Calculated properties

Formula, Symmetry, System, Theory, Remark, Result, experiment
CdGe2I6, P-31m, -, DFT-r2SCAN, -, electronic permittivity by r2SCAN 6.22, -
HeLa2B12, I4/mmm, no spin, DFT-r2SCAN, -, density 4.62 g/cm³; cohesive energy 5.91 eV/atom; states at Fermi level 0.106 per eV per atom, -
Y2ThCu4, P-1, -, DFT-r2SCAN, -, formation energy -0.14 eV/atom, -
three-coordinate fluorine with a neighboring tin atom in HfO2 at a relative chemical potential Δμ(O) of −2 eV, -, -, "Our DFT code (r²SCAN, Freysoldt)", -, depth of the first electron 0.865 eV; optical depth of the first electron 2.11 eV; correlation energy U -0.277 eV; binding energy 0.0293 eV, -
Au deposited at 290 K and 0.003 ML/s on Pd(100) under −2% strain, -, -, VASP (PBE), -, terrace barrier 0.552 eV; descent barrier 0.488 eV; log10 of the islands per cm² 12.43; seed left bare at 1 ML 2.67 %; atoms swapped into the seed 0.0 %, -
LaMgSi, Pnma, -, DFT-r2SCAN, -, density 4.34 g/cm³; cohesive energy 4.01 eV/atom; states at Fermi level 0.467 per eV per atom, -
SrZnSi, P63/mmc, -, DFT-r2SCAN, -, "spin polarisation of the current, negative for the minority spin 0.0 %", -
ScPdAs, P63mc, -, r²SCAN+rVV10, -, net magnetic moment 0.00 μB/atom, -
KIr2Ge2, I4/mmm, -, DFT-r2SCAN, -, net magnetic moment 0.00 μB/atom, -
ZnSc2Al2O7, Pm, -, DFT-r2SCAN, -, formation energy -3.23 eV/atom, -
BaRhGe3 (100) surface, I4mm, -, DFT-r2SCAN, -, surface energy 0.82 J/m2, -
CaBe2P2, P-3m1, -, DFT-HSE06, -, calculated least direct gap 2.18 eV, -
Y2NiIr, Fm-3m, -, DFT-r2SCAN, -, formation energy -0.63 eV/atom, -
"magnesium-doped GaSb with a dopant concentration of 10^16.2 cm⁻³, grown at 700 °C and anion share 0.6", -, -, our DFT code (r²SCAN), -, log10 of the holes per cm³ 18.42; acceptor level 0.0102 eV; log10 of the compensating charge per cm³ 13; supersaturation -0.926 eV, -
Ca2NiMnO6, R3, -, r²SCAN+U, -, calculated band gap 1.83 eV, -
TmNiBN (001) surface, P4/nmm, -, "PET-MAD (on structures that it relaxed, not DFT)", -, "barrier to splitting gaseous NH3 by a learned potential, which relaxed the structures 0.29 eV; barrier to splitting adsorbed NH3 by a learned potential, which relaxed the structures 0.96 eV", -
AcAlGe, Imma, -, DFT-r2SCAN, -, density 6.81 g/cm³; cohesive energy 4.32 eV/atom; states at Fermi level 0.267 per eV per atom, -
Cs2NiCuAs2, Pmc21, -, DFT-r2SCAN, the magnetic order is undecided, largest atomic moment 0.33 μB; magnetisation 0.00 T; size of the spin polarisation at Fermi level 0.0 %; lead of parallel spins over the best other order -0.6 meV per magnetic atom, -
hexagonal gallium(II) sulfide (0001) surface, -, -, r²SCAN+rVV10, -, semilocal ionisation energy 5.85 eV; semilocal electron affinity 4.01 eV, GaS (P63/mmc): ionisation energy = 6.5 eV (ultraviolet photoemission in ultrahigh vacuum)
BaScSn, P4/nmm, -, DFT-PBE, -, net magnetic moment 0.23 μB/atom, -
LuPS, Pnma, -, DFT-r2SCAN, -, formation energy -1.70 eV/atom, -
NaYTiO4, P-421m, Na vacancy, "the study of a defect (r²SCAN+rVV10, against HSE06's band edges)", -, "defect's formation energy in mid-gap, under the growth that favours it 1.06 eV", -
Ge grown at 850 °C and doped with Ga to 10^19.63 cm⁻³, -, -, our DFT code (r²SCAN), an upper limit, log10 of the compensating charge per cm³ 12, -
SrNiSi3 (100) surface, I4mm, no spin, DFT-r2SCAN, -, surface energy 0.94 J/m2, -
NaLaPd2, Fm-3m, -, DFT-r2SCAN, -, volume 22.0 Å³/atom, -
CdBeSiSe4, I-4, -, GW (G0W0 from r²SCAN), -, calculated band gap 3.90 eV, -
SrCuSF, P4/nmm, -, DFT-r2SCAN, -, density 5.01 g/cm³; energy above competing phases -17 meV/atom; cohesive energy 4.69 eV/atom, -
AcNiSi2, Cmcm, -, DFT-r2SCAN, -, formation energy -0.70 eV/atom, -
"In2O3 with 2 Sn added and 3 In removed (q = −1, structure 947994)", -, -, our DFT code (PBEsol), -, energy from the start -0.15 eV, -
Ni3RhAs2, P4mm, -, DFT-r2SCAN, -, net magnetic moment 0.00 μB/atom, -
CsAu4Sn4, P3m1, -, DFT-PBE, -, density 9.01 g/cm³; energy above competing phases 63 meV/atom; cohesive energy 3.02 eV/atom; states at Fermi level 0.42 per eV per atom, -
Ba2ScGaO5, Imma, -, DFT-PBEsol, -, net magnetic moment 0.00 μB/atom, -